We ran GGA-PBEsol on rhombohedral AlRuLa2O6 [R-3] (-0.5% uniaxial strain along [0001]) and found that its DOS near EF (about ±0.2 eV) is 0.447 states/eV per atom, its spin polarisation of the electronic states near the Fermi level is -87.67 %, its max. atomic spin moment ms is 0.545 μB, its strain energy is 0.170 meV atom⁻¹ and its uniaxial tensile stress (negative in compression) is -0.894 GPa.

We ran GGA-PBE on cubic Fe4ScLa [F-43m] (+3% uniaxial strain along [001]) and found that its DOS near EF (about ±0.2 eV) is 1.102 states/eV per atom, its spin polarisation of the electronic states near the Fermi level is -25.92 % and its max. atomic spin moment ms is 1.959 μB.

When rhombohedral WTa [R-3m] is calculated with RPBE, the DOS near EF (about ±0.2 eV) is 1.076 states/eV per atom and the Fermi-surface average of vF is 5.088 10⁵ m/s.

We ran revPBE on rhombohedral CoPtO2 [R-3m] (remark: doubtful) and found that its DOS near EF (about ±0.2 eV) is 0.146 states/eV per atom.

We ran GGA-PBEsol on hexagonal tantalum(IV) telluride [P6_3/mmc] and found that its DOS near EF (about ±0.2 eV) is 0.745 states/eV per atom.

We ran SCAN on tetragonal MoZrK2O6 [P4/mmm] (at 6 GPa) and found that its DOS near EF (about ±0.2 eV) is 0.107 states/eV per atom.

When κ-Co3AlC [Pm-3m] is calculated with WC (remark: doubtful), the DOS near EF (about ±0.2 eV) is 0.511 states/eV per atom.

We ran r²SCAN on cubic iron platinum [Pm-3m] (remark: not the ground state) and found that its DOS near EF (about ±0.2 eV) is 1.077 states/eV per atom, its Fermi-surface average of vF is 3.585 10⁵ m/s, its spin polarisation of the electronic states near the Fermi level is -74.14 % and its max. atomic spin moment ms is 3.280 μB. As measured, FePt (CuAuI type, P4/mmm) has an ordered moment of 2.8 μB (for Fe, 300 K, ordered, moment parallel to c, neutron diffraction).

We ran GGA-PBE on orthorhombic NbCs2PAs [Immm] and found that its DOS near EF (about ±0.2 eV) is 1.437 states/eV per atom.

We ran GGA-PBEsol on fcc Ir [Fm-3m] and found that its DOS near EF (about ±0.2 eV) is 0.964 states/eV per atom, its Fermi-surface average of vF is 7.569 10⁵ m/s, its direction-averaged Drude plasma frequency is 10.40 eV and its direction-averaged ρλ is 3.751 10⁻¹⁶ Ω m². When Ir (Fm-3m) is measured, the product of resistivity and mean free path is 3.8 10⁻¹⁶ Ω m² (film, 295 K, by Fuchs' model, Fuchs-Sondheimer fit of resistivity against thickness).

We ran WC on TiV2WN4 [Pmm2] and found that its DOS near EF (about ±0.2 eV) is 0.151 states/eV per atom.

When a two-dimensional (2D) nanosheet of SnZrSe4 (+2.4% biaxial strain in its plane) is calculated with GGA-PBE, the DOS near EF (about ±0.2 eV) is 0.202 states/eV per atom.

When monoclinic GaInAu2O4 [C2/m] is calculated with GGA-PBEsol, the DOS near EF (about ±0.2 eV) is 0.143 states/eV per atom.

We ran PW91 on tetragonal monostrontium ruthenate [I4/mcm] (-2.4% biaxial strain in the (001) plane, other dimensions held) and found that its DOS near EF (about ±0.2 eV) is 0.483 states/eV per atom, its spin polarisation of the electronic states near the Fermi level is -19.62 % and its max. atomic spin moment ms is 1.103 μB. As measured, unstrained SrRuO3 (perovskite, Pnma) has an ordered moment of 1.4 μB (for Ru, neutron diffraction).

We ran r2SCAN+rVV10 on rhombohedral NiAgPCl [R3m] (remark: doubtful: the average over energy may be far from the value at the Fermi level itself, and can even change the other way) and found that its DOS near EF (about ±0.2 eV) is 0.618 states/eV per atom.

When hexagonal Pd4GeTi [P-6m2] is calculated with AM05, the DOS near EF (about ±0.2 eV) is 0.724 states/eV per atom.

When orthorhombic TaTiSi4 [F222] (at 8 GPa) is calculated with GGA-PBE, the DOS near EF (about ±0.2 eV) is 0.249 states/eV per atom.

When hexagonal zinc tin nitride [P-6m2] is calculated with PBE+D3, the DOS near EF (about ±0.2 eV) is 0.207 states/eV per atom and the Fermi-surface average of vF is 2.823 10⁵ m/s.

When B2 CuZr (+1.5% biaxial strain in the (001) plane) is calculated with TPSS, the DOS near EF (about ±0.2 eV) is 1.368 states/eV per atom and the Fermi-surface average of vF is 2.975 10⁵ m/s.

We ran GGA-PBEsol on tetragonal AlInTi6C2 [P4/mmm] and found that its DOS near EF (about ±0.2 eV) is 0.615 states/eV per atom.

We ran rSCAN on PbNbO3 [Pm-3m] and found that its DOS near EF (about ±0.2 eV) is 0.383 states/eV per atom.

When ZrSSe [P-6m2] is calculated with PBE+D3(BJ) (remark: doubtful), the DOS near EF (about ±0.2 eV) is 0.223 states/eV per atom.

When monoclinic NiSbSe4 [P2/m] (+2.25% biaxial strain in the (001) plane, other dimensions held) is calculated with revPBE, the DOS near EF (about ±0.2 eV) is 0.569 states/eV per atom, the strain energy is 6.640 meV atom⁻¹ and the average of the two in-plane principal stresses (tension taken as positive) is 1.817 GPa.

When orthorhombic Sn2GaCuO6 [Pmm2] is calculated with r²SCAN, the DOS near EF (about ±0.2 eV) is 0.139 states/eV per atom, the spin polarisation of the electronic states near the Fermi level is -72.88 % and the max. atomic spin moment ms is 0.168 μB.

When orthorhombic Ta2TiSi6 [C222] (+1.6% uniaxial strain along [100]) is calculated with r²SCAN, the DOS near EF (about ±0.2 eV) is 0.221 states/eV per atom.

When monoclinic NiPdGe2 [P2_1/m] is calculated with GGA-PBE, the DOS near EF (about ±0.2 eV) is 0.348 states/eV per atom.

When orthorhombic NiCo3Fe4 [Cmmm] is calculated with GGA-PBE, the DOS near EF (about ±0.2 eV) is 1.002 states/eV per atom, the spin polarisation of the electronic states near the Fermi level is -71.57 % and the max. atomic spin moment ms is 2.683 μB.

We ran DFT-LDA on hexagonal NbSeTe [P6_3mc] and found that its DOS near EF (about ±0.2 eV) is 1.019 states/eV per atom.

When tetragonal InNi6As [P4/mmm] (-1.5% biaxial strain in the (001) plane) is calculated with GGA-PBE (remark: doubtful), the DOS near EF (about ±0.2 eV) is 0.617 states/eV per atom.

When BaSrRuO4 [I4mm] (-1.5% biaxial strain in the (001) plane) is calculated with GGA-PBEsol, the DOS near EF (about ±0.2 eV) is 0.465 states/eV per atom, the strain energy is 6.940 meV atom⁻¹ and the average of the two in-plane principal stresses (tension taken as positive) is -5.243 GPa.

We ran GGA-PBE on tetragonal CuPbO2 [P4/mmm] and found that its DOS near EF (about ±0.2 eV) is 0.352 states/eV per atom, its Fermi-surface average of vF is 4.436 10⁵ m/s, its G_VRH is 48.05 GPa, its polycrystalline Young's modulus (Hill) is 125.7 GPa, its elastic constant C11 is 214.4 GPa and its elastic constant C12 is 113.5 GPa.

We ran GGA-PBEsol on trigonal NiMnAsBr [P3m1] (at 4 GPa) and found that its DOS near EF (about ±0.2 eV) is 0.498 states/eV per atom, its Fermi-surface average of vF is 2.916 10⁵ m/s, its spin polarisation of the electronic states near the Fermi level is 43.76 % and its max. atomic spin moment ms is 3.084 μB.